1. La3MgS4 (R-3m): r²SCAN cell volume per atom 23.6 Å^3/atom
2. Sc2TcRu (Fm-3m): r²SCAN with the coupling to phonons electronic specific heat coefficient γ calculated with r2SCAN 18.97 mJ/(mol K²)
3. CoAsS (Pmn21): HSE calculated smallest direct gap 1.77 eV, calculated Eg (with SOC) 0.77 eV; vs lab value: CoAsS (cobaltite, Pca21): band gap 0.5 eV
4. V2O5 (Pnma), temperature: 300: Boltzmann equation in the hybrid HSE06+D3 mean phonon thermal conductivity at 300 K from Boltzmann transport with the HSE06 hybrid functional 4.36 W m-1 K-1, min. principal κL (300 K, BTE, HSE06) 1.45 W m-1 K-1, κL anisotropy (max/min) at 300 K from the HSE06 phonon BTE 5.78, phonon ⟨Γ/ω⟩ at 300 K (HSE06, BTE) 2.45 %, coherence fraction κC/κL at 300 K (HSE06, BTE) 8.15 %; vs lab value: V2O5 (Pmmn): thermal conductivity 4.4 W/(m K) (298 K)
5. Sr4Si4C3 (P21), temperature: 400: r²SCAN c-axis lattice thermal conductivity at 400 K from the Boltzmann transport equation with r2SCAN 0.48 W m-1 K-1
6. HfSnO4 (Cmmm): GGA-PBEsol compression modulus 205 GPa
7. AlCrV2O8 (P-1): a learned potential, harmonic, on a structure that the potential relaxed and DFT didn't lowest Γ-point optical phonon frequency from a machine-learned potential (negative if imaginary) 125 cm^-1, MLIP highest zone-center phonon frequency without the non-analytical correction 961 cm^-1, lowest vibrational wavenumber among modes that double the unit cell (machine-learned force field, negative when imaginary) 79 cm^-1, imaginary soft-mode frequency from an ML potential (most negative value, 0 if none) 0 cm^-1, maximum phonon frequency (machine-learning potential) 1033 cm^-1, average phonon frequency from a machine-learning interatomic potential 443 cm^-1
8. Y3GaTe6 (Cmc21): r²SCAN calculated energy gap 1.01 eV
9. TiGe2O6 (Pnnm): r²SCAN calculated energy gap 1.81 eV
10. Lu3Ga2Al3O12 garnet: r²SCANh calculated energy gap 6.14 eV
11. MgGaTiN3 (Cc): r²SCAN cell volume per atom 12.1 Å^3/atom
12. NaI (P63/mmc): r²SCAN D_calc 3.03 g cm⁻³, energy relative to the most stable decomposition products 52 meV atom⁻¹, E_coh 2.60 eV per atom; vs lab value: NaI (Fm-3m): density 3.67 g/cm³ (nominal density), cohesive energy 2.6 eV per atom (from formation heats)
13. SiB2O5 (C2), temperature: 300, mass of: B, mass: 27.0: Boltzmann equation in the hybrid HSE06, with B's mass set to 27 coherence fraction κC/κL at 300 K (HSE06 phonon BTE, one element's mass changed) 0.75 %, proportion of heat-carrying phonon scattering due to 4-phonon interactions at 300 K (Peierls-Boltzmann equation, HSE06 hybrid functional, one element assigned a different mass) 5.5 %, Λ50% of κL accumulation (300 K, BTE, HSE06, one element's mass changed) 150.4 nm, HSE06 phonon BTE thermal conductivity in the a direction at 300 K with a modified mass for one atomic species 33.87 W m-1 K-1, κL along b at 300 K (BTE, HSE06, one element's mass modified) 27.42 W m-1 K-1, lattice thermal conductivity along the c axis at 300 K (BTE, HSE06) with the atomic mass of one element altered 46.08 W m-1 K-1
14. Y7In2CN4 (P-3m1): r²SCAN calculated energy gap 0.00 eV
15. MgSb2O6 (P42/mnm): r²SCAN D_calc 5.99 g cm⁻³, energy relative to the most stable decomposition products -139 meV atom⁻¹, E_coh 4.60 eV per atom; vs lab value: density 5.7 g/cm³ (bystromite)
16. Fe3Al7N10 (R3m): r²SCAN D_calc 3.89 g cm⁻³, energy relative to the most stable decomposition products 17 meV atom⁻¹, E_coh 5.52 eV per atom
17. AcPtSb (P63/mmc), (0001) surface: r²SCAN electron work function 2.04 eV
18. HgInPb3Bi (P-6), (11-22)-oriented surface: DFT-LDA surface energy γ 0.48 J/m2
19. zinc-blende CdS (F-43m): HSE calculated energy gap 2.14 eV; vs lab value: band gap 2.42 eV (sphalerite, 298 K)
20. TiPt5Cd2 (P4/mmm), spin-orbit: if heavy: Eliashberg theory (on r²SCAN's linear response, with PBEsol's spin-orbit correction) r2SCAN-based isotropic Migdal–Eliashberg critical temperature corrected for spin-orbit interaction where applicable 0.0 K, superconducting transition temperature from anisotropic Eliashberg theory in r2SCAN, including any correction for spin-orbit coupling 0.0 K, r2SCAN e-ph coupling parameter λ (incl. SOC correction, if any) 0.20, Allen-Dynes logarithmic average frequency ωln (r2SCAN, any SOC correction included) 10.8 meV, Sommerfeld coefficient γ (r2SCAN, SOC-corrected where applicable) 5.99 mJ/(mol K²), λep⟨(ħω)²⟩ 37 meV²
21. Ra16Lu8Ta7NbO48 (Fm-3m): PBE0 formation energy from the elements -3.22 eV per atom
22. wurtzite CuCl (P63mc): DD-r²SCANH with spin-orbit coupling calculated energy gap 3.12 eV; vs lab value: CuCl (F-43m): band gap 3.4 eV
23. CaRe4B4 (P42/n): GGA-PBEsol calculated energy gap 0.00 eV
24. RbBrCl2 (P63/mmc): HSE06+D3 calculated smallest direct gap 3.68 eV, calculated Eg (with SOC) 3.53 eV, D_calc 3.33 g cm⁻³, energy relative to the most stable decomposition products 111 meV atom⁻¹